Computed values

With r²SCAN, we obtain for V3AsTe3 in P6_3/m a largest atomic moment of 1.66 μB, a magnetisation of 0.00 T and a lead of parallel spins over the best other order of -44 meV per magnetic atom. With r²SCAN, we obtain for VI2 in Pbcn a largest atomic moment of 2.68 μB, a magnetisation of 0.37 T and a lead of parallel spins over the best other order of 6 meV per magnetic atom. Calculations on Cd2MnBr6 in P-31m with r²SCAN+rVV10 yield a largest atomic moment of 4.51 μB, a magnetisation of 0.00 T and a lead of parallel spins over the best other order of -1 meV per magnetic atom. Calculations on ZrMoBr2Cl6 in P2 with r²SCAN+U+rVV10 yield a largest atomic moment of 1.36 μB, a magnetisation of 0.00 T and a lead of parallel spins over the best other order of -1.3 meV per magnetic atom. With r²SCAN+U, we obtain for Fe3V5O12 in R3 a largest atomic moment of 3.90 μB, a magnetisation of 0.00 T and a lead of parallel spins over the best other order of -125 meV per magnetic atom. Calculations on CrVF5 in C2/c with r²SCAN+rVV10 yield a largest atomic moment of 3.02 μB, a magnetisation of 0.00 T and a lead of parallel spins over the best other order of -1 meV per magnetic atom. Experimentally, CrVF5 (C2/c) has a saturation moment per atom of 0.123 μB. Calculations on Sr7Co2O11 in I4/mmm with r²SCAN (remark: the magnetic order is undecided) yield a largest atomic moment of 1.93 μB, a magnetisation of 0.20 T, a size of the spin polarisation at Fermi level of 58 % and a lead of parallel spins over the best other order of 0.0 meV per magnetic atom. Calculations on CsCo2F7 in P2/c with r²SCAN+U yield a largest atomic moment of 3.09 μB, a magnetisation of 0.00 T and a lead of parallel spins over the best other order of -126 meV per magnetic atom. With r²SCAN, we obtain for Cs4Ni3IrO8 in C2/m a largest atomic moment of 0.64 μB, a magnetisation of 0.00 T and a lead of parallel spins over the best other order of -5 meV per magnetic atom. Calculations on ScCoC in P42/mmc with r²SCAN yield a largest atomic moment of 1.24 μB, a magnetisation of 0.00 T, a size of the spin polarisation at Fermi level of 0.0 % and a lead of parallel spins over the best other order of -46 meV per magnetic atom. Calculations on Sr2ScOsO6 in I4/m with GGA-PBE yield a largest atomic moment of 1.20 μB, a magnetisation of 0.00 T, a size of the spin polarisation at Fermi level of 0.0 % and a lead of parallel spins over the best other order of -131 meV per magnetic atom. Measurements on Sr2ScOsO6 (P21/c) find an ordered moment of 1.6 μB (powder, for Os, neutron diffraction). Calculations on KMnTe2 in I-4m2 with HSE yield a largest atomic moment of 4.43 μB, a magnetisation of 0.00 T and a lead of parallel spins over the best other order of -14 meV per magnetic atom.